Experimentally, Mg0.5Zn0.5O (alloy, P63mc) has a band gap of 4.5 eV (film). At the GW (G0W0@PBE) level, ordered Mg0.5Zn0.5O in No. 156 (+3.6% uniaxial strain along [0001]) shows a calculated lowest direct bandgap of 3.276 eV.
According to DFT-LDA, ScZnInO4 in No. 160 has a calculated lowest direct bandgap of 1.538 eV.
In experiments on unstrained ZnO (wurtzite, P63mc), the band gap is 3.37 eV. According to HSE06@PBE, rock-salt ZnO in Fm-3m (+1.6% biaxial strain in the (001) plane) has a calculated lowest direct bandgap of 3.631 eV.
According to PBE0, Hg2Zn2S3Se in P3m1 has a calculated lowest direct bandgap of 1.156 eV.
According to DFT (PBEsol), CuBiF4 in No. 166 has a calculated lowest direct bandgap of 0.844 eV.
At the HSE06@PBE level, KNaSbNbO6 in F-43m (+3% biaxial strain in the (110) plane, other dimensions held) shows a calculated lowest direct bandgap of 3.406 eV.
In the lab, unstrained SiC (3C, F-43m) shows a smallest direct gap of 6.0 eV (298 K). According to LDA (VWN), SiC in No. 156 (+2.4% biaxial strain in the (10-10) plane) has a calculated lowest direct bandgap of 2.747 eV.
In experiments on SnO2 (P42/mnm), the band gap is 3.6 eV (300 K, optical). At the DFT-LDA level, SnO2 in No. 152 shows a calculated lowest direct bandgap of 1.107 eV.
At the PBE+D4 level, Na6S2O8FCl in Fm-3m shows a calculated lowest direct bandgap of 4.902 eV.
Measurements on ZrO2 (monoclinic, P21/c) find a smallest direct gap of 5.3 eV (electron energy loss spectroscopy). According to RPBE, rutile-type ZrO2 has a calculated lowest direct bandgap of 3.769 eV.
According to HSE06@PBE, KNbS3 in No. 160 has a calculated lowest direct bandgap of 2.542 eV.
According to DFT-LDA, ordered Ge0.5Sn0.5O2 in No. 31 has a calculated lowest direct bandgap of 1.275 eV.
At the HSE06@PBE level, BeF2 in No. 180 shows a calculated lowest direct bandgap of 10.44 eV.
According to DFT (PBE), an atomically thin sheet of WS2 (-2% biaxial strain in its plane) has a calculated lowest direct bandgap of 2.271 eV.
According to optB88-vdW, HfSnGe3SiN8 in No. 6 has a calculated lowest direct bandgap of 1.416 eV.
According to r2SCAN meta-GGA, In3AlSb2As2 in C2 (-1.6% biaxial strain in the (100) plane) has a calculated lowest direct bandgap of 0.567 eV.
At the r²SCAN+rVV10 level, 2H-WTe2 in No. 194 shows a calculated lowest direct bandgap of 1.061 eV.
At the DFT-LDA level, Sr2ScTaO6 in No. 25 (remark: doubtful) shows a calculated lowest direct bandgap of 1.240 eV.
At the HSEsol level, an atomically thin sheet of Sc2Sb4Te9 shows a calculated lowest direct bandgap of 1.275 eV.
According to B3PW91, BaC2 in I4/mmm (on the lattice of SrC2) has a calculated lowest direct bandgap of 2.999 eV.
According to GW (G0W0@PBE), HfSnO4 in No. 115 has a calculated lowest direct bandgap of 3.082 eV.
Experiment gives YNbO4 (monoclinic fergusonite, C2/c) a band gap of 4.56 eV (powder, 300 K, diffuse reflectance). According to PBE0@PBE, YNbO4 in No. 65 has a calculated lowest direct bandgap of 5.131 eV.
According to DFT-LDA, ScAlSi2O7 in No. 5 has a calculated lowest direct bandgap of 4.639 eV.
According to WC, zinc-blende TiC in F-43m has a calculated lowest direct bandgap of 0.368 eV.